Calculated properties

With HISS, we obtain for Ir₂MoMg (No. 123) a mean density of states in a window of roughly ±0.2 eV centred on EF of 0.381 states/eV per atom and a mean carrier speed at the Fermi energy of 8.116 10⁵ m/s.

Calculations on Mg4HfSiO8 (F-43m) with r2SCAN yield a D_calc of 4.890 g/cm3, a mean nearest-neighbor separation of 1.868 Å, an a-axis length of 8.371 Å and an average Si-site bond length (4 nearest neighbors) of 1.689 Å.

With SCAN+rVV10, we obtain for Bi4Te4SeS (P2/m) (remark: doubtful: the gap is so narrow that the bands may be inverted) a mh* (harmonic average over directions) of 0.110 m_0.

Calculations on SnNi₄SiO₈ (No. 216) with SevenNet-l3i5 (machine-learned potential) yield a cell volume per atom of 10.5 Å3/atom.

Calculations on La₃NOS₂ (No. 12) with PBEsol yield a total (electronic + ionic) dielectric constant of 18.3.

With r2SCAN, we obtain for SnNa₂GeCl₆ (No. 146) (-1% [1-100] uniaxial strain) (remark: without LO-TO splitting) a maximum zone-center phonon frequency (no LO-TO splitting) of 295 cm^-1.

Calculations on CaGe₄O₉ (No. 5) (+0.5% (010) biaxial strain) with PBEsol yield a total (electronic + ionic) dielectric constant of 14.3.

With PBEsol, we obtain for Ir₃Cu (No. 65) (-1.2% [100] uniaxial strain) (remark: without LO-TO splitting) a maximum zone-center phonon frequency (no LO-TO splitting) of 231 cm^-1.

Calculations on K2AcSbS4 (P2/m) with r2SCAN yield an E_form of -1.49 eV atom⁻¹.

Calculations on In₂NiPd (No. 225) with HSE06 yield a mean density of states in a window of roughly ±0.2 eV centred on EF of 0.291 states/eV per atom, a mean carrier speed at the Fermi energy of 11.86 10⁵ m/s, a shear modulus (VRH average) of 38.75 GPa, a Hill-averaged Young's modulus of 105.8 GPa, a single-crystal elastic constant C11 of 158.5 GPa and a single-crystal elastic constant C12 of 116.6 GPa.

Calculations on scandium vanadate (ScVO₄) (No. 63) with r2SCAN yield a D_calc of 3.379 g/cm3, a mean nearest-neighbor separation of 1.772 Å, an a-axis length of 5.696 Å, a unit-cell parameter b of 8.438 Å, a lattice constant c of 6.539 Å and an average Sc-site bond length (6 nearest neighbors) of 2.124 Å. When ScVO4 (I41/amd) is measured, the density is 3600 kg/m³.

Calculations on Ga₂Cu₂MgSr (No. 164) with PBEsol yield a ρλ product along [001] of 58.27 10⁻¹⁶ Ω m².

Calculations on TaRuCo (P63/mmc) (at 6 GPa) with HSE06 yield a mean density of states in a window of roughly ±0.2 eV centred on EF of 0.367 states/eV per atom.

Calculations on Cd₅La (No. 191) with r2SCAN yield a D_calc of 8.018 g/cm3, a mean nearest-neighbor separation of 3.015 Å, an a-axis length of 5.934 Å, a lattice constant c of 4.761 Å and a mean first-shell distance ⟨R⟩ for the Cd site of 2.944 Å.

Calculations on NiGe (P4/nmm) with r2SCAN yield a cell volume per atom of 13.0 Å3/atom. In the lab, NiGe (Pnma) shows a volume of 13.40 Å³/atom (diffraction).

With HISS+SOC, we obtain for Pt₃HfS₈ (No. 164) (-1.5% (0001) biaxial strain) a calculated minimum direct band gap of 2.311 eV.

Calculations on ZnAg₂SiSeS₃ (No. 1) with HSE06 yield a me* of 0.21 m_0.

Calculations on CuSc₃O₆ (No. 2) (biaxially strained by +3% in the (010) plane, cell otherwise fixed) with PBEsol (remark: doubtful) yield a total (electronic + ionic) dielectric constant of 23.7.

Calculations on ScGe₂NbO₈ (No. 119) with r2SCAN yield a D_calc of 5.079 g/cm3, a mean nearest-neighbor separation of 1.796 Å, an a-axis length of 6.576 Å, a lattice constant c of 6.217 Å and an average Sc-site bond length (8 nearest neighbors) of 2.215 Å.

Calculations on HgRbCsGeSe₄ (No. 82) with PET-OMAD-S (machine-learned potential) yield an E_form of -0.68 eV atom⁻¹.

Calculations on ZnAuPdLa (No. 160) (at the lattice parameters of LaPdCuZn) with r2SCAN yield a mean nearest-neighbor separation of 2.715 Å and an average Au-site bond length (10 nearest neighbors) of 2.887 Å.

With r2SCAN, we obtain for Al₂GaInSb₂As₂ (No. 8) a me* of 0.07 m_0.

With HSE06, we obtain for AuNbTaHf (No. 139) a bulk modulus K of 170 GPa.

Calculations on IrSnSe4 (C2/m) with r2SCAN (remark: doubtful: it includes the strain energy of another functional's geometry) yield an E_form of -0.39 eV atom⁻¹.